Computed values

Within DFT (PBEsol), MgSc2In [P4/mmm] is found to have a DOS near E_F (about ±0.2 eV) of 0.890 states/eV per atom, a mean carrier speed at the Fermi energy of 2.639 10⁵ m/s, a polycrystalline shear modulus in the Voigt-Reuss-Hill approximation of 38.59 GPa, a VRH-averaged elastic modulus E of 96.31 GPa, an elastic stiffness constant C11 of 113.5 GPa and an elastic stiffness constant C12 of 19.63 GPa. Within DFT (PBEsol), Ru7Al [Fmm2] is found to have a ρ(300 K) of 32.8 μΩ cm. Within hybrid DFT (HSE06), Li2NaZnF6 [I4/m] is found to have a ΔH_f of -2.24 eV/atom. Within SCAN+rVV10, VSiW [I4mm] is found to have a DOS near E_F (about ±0.2 eV) of 0.802 states/eV per atom and a mean carrier speed at the Fermi energy of 3.880 10⁵ m/s. TaMoW2 [Fm-3m] was studied in SevenNet-0 (machine-learned potential) (remark: without LO-TO splitting), where its maximum zone-center phonon frequency (no LO-TO splitting) equals 130 1/cm. Within LAK, TiPt6Pd [P4/mmm] ((001)-plane biaxial strain: +2%, cell clamped out of plane) is found to have a calculated E_gap of 0.00 eV. CdI2-type vanadium ditelluride (biaxial ε_∥ = -4.5%, (0001) plane) was studied in HSE06+D3(BJ), where its cell volume per atom equals 23.2 Å3/atom. Experiment gives unstrained VTe2 (C2/m) a volume of 24.47 Å³/atom (diffraction). Within DFT (LDA), MgV2Br6 [C2/m] (using the MgV2Cl6 cell parameters) is found to have a maximum spin magnetic moment on a single atom of 3.097 μ_B. Within r2SCAN+rVV10, Sn2TiS3Se3 [P3m1] is found to have a min. optical phonon freq. at Γ (imag. as negative) of 20.47 1/cm. Within DFT (PBEsol), La6Cu2SiGeSe14 [P3] (remark: without LO-TO splitting) is found to have a maximum zone-center phonon frequency (no LO-TO splitting) of 427 1/cm. Within hybrid DFT (HSE06), PbBiVO5 [P-1] (5 GPa) is found to have a calculated minimum direct band gap of 3.901 eV. Within MVS, KZn4P2As [P4/mmm] is found to have a hole eff. mass (directional harmonic avg.) of 0.628 m0. Within PBE0, YCrF6 [R-3] (biaxial ε_∥ = -3%, (0001) plane) is found to have a cell volume per atom of 16.1 Å3/atom. Within DFT (LDA), AgBS2 [C2/m] (using the AgBSe2 cell parameters) is found to have a DOS near E_F (about ±0.2 eV) of 0.434 states/eV per atom. KRhF6 [R-3] was studied in hybrid DFT (HSE06), where its cell volume per atom equals 15.8 Å3/atom. Pb3ZnSeTe3 [Cm] was studied in DFT (r2SCAN), where its hole eff. mass (directional harmonic avg.) equals 0.374 m0, its polycrystalline shear modulus in the Voigt-Reuss-Hill approximation equals 12.31 GPa, its VRH-averaged elastic modulus E equals 31.55 GPa, its Hill-averaged Poisson ratio equals 0.282 and its v_L (polycrystal) equals 2.379 km/s. Within AM05, Ti2PdNi3Al2 [P-4m2] is found to have a DOS near E_F (about ±0.2 eV) of 0.835 states/eV per atom. Within hybrid DFT (HSE06), HfMo3N4 [I4/mmm] is found to have a DOS near E_F (about ±0.2 eV) of 0.475 states/eV per atom. BeZnTeSe [P1] was studied in r2SCAN+D3(BJ)-ATM+SOC, where its ΔH_f equals -0.61 eV/atom. InGa3Te2S2 [P3m1] (3 GPa) was studied in HSE06+D3(BJ), where its calculated E_gap equals 0.62 eV. AgZn2AlO4 [I-42m] was studied in r2SCAN+D4, where its electron effective mass equals 0.27 m0. Within DFT (r2SCAN), Ga3AlAsP3 [Pm] is found to have a cell volume per atom of 20.9 Å3/atom. AgIn2 [P4/nmm] was studied in DFT (PBEsol), where its ρλ along the c-axis equals 14.25 10⁻¹⁶ Ω m². AgYSn2 [P4/mmm] was studied in DFT (LDA), where its ΔH_f equals -0.53 eV/atom.